Al3InN4 [Cmmm] by PET-OMat-S+D3(BJ) (machine-learned potential) → volume 9.4 Å³/atom
wurtzite CdSe [P63mc], +0.5% uniaxial strain along [0001] by PET-OMat-S+D3(BJ) (machine-learned potential) → volume 28.8 Å³/atom; vs experiment: unstrained CdSe (P63mc): volume = 28.05 Å³/atom (diffraction)
HfRhGe [P-62m], -1% equibiaxial strain in (0001) by DFT (r2SCAN) → density of states within about 0.2 eV of the Fermi level 0.528 states/eV per atom, mean in-plane stress, positive in tension -2.522 GPa
TaW2O8 [Amm2] by DFT-PBEsol (remark: doubtful) → shortest distance from O to its first shell of neighbours 1.891 Å
CdCl2-type CoCl2, +1.6% axial strain along [11-20] at fixed cross-section by rVV10 (remark: without LO-TO splitting) → highest zone-center phonon frequency 245 cm-1
3C-SiC [F-43m], -1% uniaxial strain along [001] by PBE+D3(BJ) → lowest optical phonon at the zone centre (negative if imaginary) 797.8 cm⁻¹
In2GaAlO6 [P-6m2], -2% equibiaxial strain in (11-20) by DFT-PBEsol → strain normal to the (11-20) plane 2.175 %
CsPbBrCl2 [P4/mmm] by DFT-PBEsol → lattice constant a 5.617 Å, lattice constant c 5.902 Å, density 4.377 g/cm³, mean distance to the nearest neighbour 3.070 Å, shortest distance from Cs to its first shell of neighbours 3.972 Å, longest distance from Cs to its first shell of neighbours 4.074 Å
CuGeP2 [I-42d] by PET-OMat-S (machine-learned potential) → volume 19.1 Å³/atom
InBi [P4/nmm] by PBE+D3(BJ) → lattice constant a 4.919 Å, lattice constant c 4.866 Å, density 9.134 g/cm³, mean distance to the nearest neighbour 3.153 Å; vs experiment: a = 5.012, c = 4.779 Å (PbO type, neutron powder diffraction)
rock-salt SnTe by MACE-MPA-0 (machine-learned potential) → shear modulus (Hill average) 20.75 GPa, Young's modulus (Hill average) 52.61 GPa, elastic constant C11 97.22 GPa, elastic constant C12 8.01 GPa, elastic constant C44 11.72 GPa, Poisson's ratio (Hill average) 0.268; vs experiment: shear modulus = 19.7 GPa (ultrasonic pulse echo), Young's modulus = 51.2 GPa (ultrasonic pulse echo), C11 = 109.3 GPa (cubic, 293 K), C12 = 7.5 GPa (298 K), C44 = 9.7 GPa (single crystal), Poisson's ratio = 0.267 (isotropic average of measured elastic constants)
MnZrO3 [R3c] by rigid-ion Morse (force field) → volume 12.4 Å³/atom
Hf5S2Se8 [P-3m1] by PBE+D3(BJ) → lattice constant a 3.694 Å, lattice constant c 30.07 Å, density 7.423 g/cm³, mean distance to the nearest neighbour 2.632 Å, shortest distance from S to its first shell of neighbours 2.542 Å, longest distance from S to its first shell of neighbours 2.542 Å
Sc2Ge2Te5 [P-3m1], +0.5% equibiaxial strain in (11-20) by DFT (LDA) → calculated smallest direct gap 0.806 eV
TaNbC [P2/m], +1% equibiaxial strain in (001) by WC → density of states within about 0.2 eV of the Fermi level 0.305 states/eV per atom
Sr2RuSnO6 [P4/mmm] by DFT-PBE (remark: not the ground state) → net magnetic moment 0.19 μB/atom